orthorhombic lanthanum orthotantalate, -1.2% biaxial strain in the (010) plane by r²SCAN => lowest optical phonon at the zone centre (negative if imaginary) 66.66 cm⁻¹, mean electronic relative permittivity 4.688, long-wavelength refractive index (mean over directions) 2.165 [experiment: unstrained LaTaO4 (monoclinic P21/c): electronic permittivity = 4.63 (ceramic, 300 K, infrared reflectivity fit)]
CuPt [P4/nmm, tetragonal] by GGA-PBEsol => elastic constant C13 198.1 GPa, elastic constant C33 232.2 GPa, elastic constant C44 113.1 GPa, Poisson's ratio (Hill average) 0.349, longitudinal speed of sound in a polycrystal 4.446 km/s, transverse speed of sound in a polycrystal 2.143 km/s
C4CaN4S4Sr [C2, monoclinic] by AK13 => mean electronic relative permittivity 2.939, long-wavelength refractive index (mean over directions) 1.714
Al3As3BiGa [R3m, rhombohedral] by r²SCAN => electron effective mass 0.11 m_e